Ca4GaNbO8 (P2_1/c) by r2SCAN → V/N 13.4 Å³/atom; vs experimental value: volume = 13.39 Å³/atom (298 K, diffraction)
Cu2GaBSe4 (I-4) by r2SCAN → electron DOS mass 0.14 m_e, density of states effective mass of holes m_dh 1.22 m_e, closest approach in energy of the next band to the lowest conduction band in the vicinity of the CBM 0.66 eV, electron effective mass in the lightest direction 0.15 m_e, largest principal value of the conduction-band effective mass tensor 0.15 m_e, splitting between the spin-up and spin-down conduction band minima 0.00 eV
Sn4S5 (I4/m) by r2SCAN+rVV10 → heat of formation -0.42 eV/atom
Cu3Al (Pmmn) by RPBE → RPBE adsorption energy of O relative to that of OH 0.22 eV
AgNb2Se4 (P3m1) by r2SCAN → shear modulus μ 23 GPa, elastic modulus 58 GPa
ScNi6Ge4 (P-6m2) by r2SCAN → V/N 13.1 Å³/atom
Ta3GaC2 (P6_3/mmc) by r2SCAN → V/N 13.1 Å³/atom
kesterite Cu2BeSnSe4(211) surface by r2SCAN+rVV10 (remark: may be polar) → surface formation energy 0.65 J m⁻²
PrNiGe (Pnma) by r2SCAN (remark: 4f moments left out) → magnetization M 0.00 μB/atom
Cd5Se4S (Cmc2_1) by r2SCAN+rVV10 → mass density 5.46 g/cm³, decomposition energy ΔE_d (compound minus competing phases) 2 meV atom⁻¹, cohesive energy E_c 2.79 eV/atom
LaGeSe3 (P2_1/c) by r2SCAN+rVV10 → mass density 5.61 g/cm³, decomposition energy ΔE_d (compound minus competing phases) 2 meV atom⁻¹, cohesive energy E_c 4.62 eV/atom
In3GaBi4 (I-42m) by r2SCAN+rVV10 → shear modulus μ 18 GPa, elastic modulus 46 GPa
Ni13Pd2 (P-1) by r2SCAN → heat of formation 0.10 eV/atom
MgAl2SnN4 (I-42m) by DD-r2SCANH with spin-orbit coupling → theoretical energy gap 4.06 eV
GdIBr2 (C2/m) by rev-vdW-DF2 → theoretical E_g (direct) 1.67 eV
MgAs2 (I4122), (110) surface by r2SCAN → surface formation energy 0.62 J m⁻²
Ag2GaBS4 (I-4), (102) surface by r2SCAN+rVV10 → surface formation energy 0.58 J m⁻²
spinel Y2CdS4 (Fd-3m) by r2SCAN → energy cost of the most favourable interchange of two atoms of different species 1.19 eV
MnGa3(NO2)4(NO3)16(001) surface (P1) by r2SCAN+rVV10 (remark: perhaps lowered by a distortion) → surface formation energy 0.24 J m⁻²
Ti3SnO8 (Cmmm) by r2SCAN → shear modulus μ 112 GPa, elastic modulus 290 GPa
Fe3Co (P4/mmm), dilute-limit Nb incorporation by r2SCAN → Nb solution energy E_sol 0.60 eV, E_sol(Nb) at the solubility limit 0.65 eV, Nb solute misfit volume ΔV 6.5 Å3
BiRu2O6 (P-31m) by HSE06 (remark: the magnetic order is undecided) → max. atomic moment 1.35 μB, magnetization 0.00 T
Y4Sb3Se (R-3m) by r2SCAN → bulk modulus 67 GPa
LaZrTa3O11(10-10) surface (P6_322) by r2SCAN+rVV10 → IE (semilocal DFT) 7.83 eV, semilocal EA 3.60 eV
AcAlO3 (Pm-3m) by r2SCAN, without spin-orbit coupling, over all directions → electron effective mass 0.45 m_e
U3Co2Ge7 (Cmmm) by r2SCAN → theoretical energy gap 0.00 eV
ZrTa5C6 (C2/m), dilute N solute by r2SCAN → solution energy of N on the C site -1.44 eV, heat of solution of nitrogen on the carbon sublattice at the solubility limit 0.62 eV, N_C defect relaxation volume ΔV_rel -0.7 Å3
tetragonal Nb3Si by r2SCAN → mean formation energy of a set of vacancies 3.00 eV
Cs3As2Cl9 (Pnma) by r2SCAN+rVV10 → mass density 3.52 g/cm³, decomposition energy ΔE_d (compound minus competing phases) -49 meV atom⁻¹, cohesive energy E_c 3.05 eV/atom
Ag2PtF6(01-15) surface (R-3) by r2SCAN+D4 → surface formation energy 0.30 J m⁻²
Nb4NiGa(211) surface (P4/mcc), nonmagnetic calculation by r2SCAN → surface formation energy 2.38 J m⁻²
Ba3GeO4 (Pmn21) by r2SCAN+rVV10 → V/N 19.8 Å³/atom